Simulation summary

- tetragonal TiMo₃ (P4/mmm): r²SCAN+D3(BJ)-ATM atomic volume 15 A^3/atom
- KTlGeCl6 (F-43m): HSE06 mass per unit volume 3.548 g/cc, mean nearest-neighbour (NN) spacing 2.573 Å, unit-cell parameter a 9.967 Å, average distance from the Tl site to its 12 nearest neighbors 3.529 Å
- tetradymite-type Sb2SeTe2 (R-3m): LDA (remark: doubtful: it includes the strain energy of another functional's geometry) enthalpy of formation -0.1 eV per atom
- rhombohedral CaBiO₃ (R3): HSE06 calculated bandgap energy 3.1 eV
- HfO2 (Pbcn): PET-OMAD-S (machine-learned potential) atomic volume 12 A^3/atom; vs experimental value: HfO2 (P21/c): volume = 11.53 Å³/atom (diffraction)
- trigonal Cs₂LiScCl₆ (P-3m1): r2SCAN static dielectric constant ε0 8
- orthorhombic La₂Ni₂Al (Immm): r2SCAN unit-cell parameter a 4.337 Å, b-axis length 5.542 Å, c-axis length 8.675 Å, mass per unit volume 6.724 g/cc, mean nearest-neighbour (NN) spacing 2.722 Å
- Sc6O (P-31m): r2SCAN unit-cell parameter a 5.703 Å, c-axis length 5.218 Å, mass per unit volume 3.229 g/cc, mean nearest-neighbour (NN) spacing 2.241 Å
- monoclinic TiVMoSnS₈ (P2/m): HSE06+D3(BJ) (remark: doubtful: the cell and its end members may not have kept one structure) TiV₂SnS₈–TiMo₂SnS₈ mixing energy (P2/m endmembers as reference) 7.327 meV per atom
- PbAl4Sb4S (R3m), on the lattice of CdAl4Sb4S: PET-OMat-S (machine-learned potential) (remark: without LO-TO splitting) highest-frequency Γ mode without LO–TO splitting 429 cm⁻¹
- tetragonal cesium tetrafluoroaluminate (P4/mmm): AFQMC cohesive energy per atom 4.949 eV per atom
- monoclinic SnGe₃S₈ (C2/m): rVV10 atomic volume 21 A^3/atom